DFT results

PBEsol run on Cd2BaP2 (#164), +3% (11-20) biaxial strain, out-of-plane dimension fixed (remark: without LO-TO splitting) finished: highest optical phonon frequency at Γ = 240 cm-1; vs measured: unstrained Cd2BaP2 (P-3m1): highest zone-centre phonon = 262 cm⁻¹ (powder, Raman)
sX-LDA run on Cu2MnCl4 (I-4) finished: magnetic moment per atom = 0.7 μ_B/atom
PBEsol run on CuTi6P2 (#189) (remark: without LO-TO splitting) finished: highest optical phonon frequency at Γ = 381 cm-1
rMS-RPBEl run on ScLu3Sb4 (#221), ε_[111] = +1.5%, uniaxial (remark: doubtful) finished: total energy per atom referenced to zero strain = 1.335 meV/atom
PBEsol+U+SOC run on CrRbS2O8 (#147) finished: magnetic moment per atom = 0.2 μ_B/atom; vs measured: saturation moment per atom = 0.25 μB (powder, 1.8 K, magnetisation against field)
PBEsol run on TiHgK2Se4 (#121) finished: Θ_D (elastic) = 182.8 K
PET-MAD-S 1.6 (machine-learned potential) run on BaCaF2 (R-3m) finished: enthalpy of formation = -3.1 eV per atom
optB88-vdW run on PtBaSi (#198), cell parameters taken from BaRhSi finished: density of states within about 0.4 eV of the Fermi energy = 0.300 states/eV per atom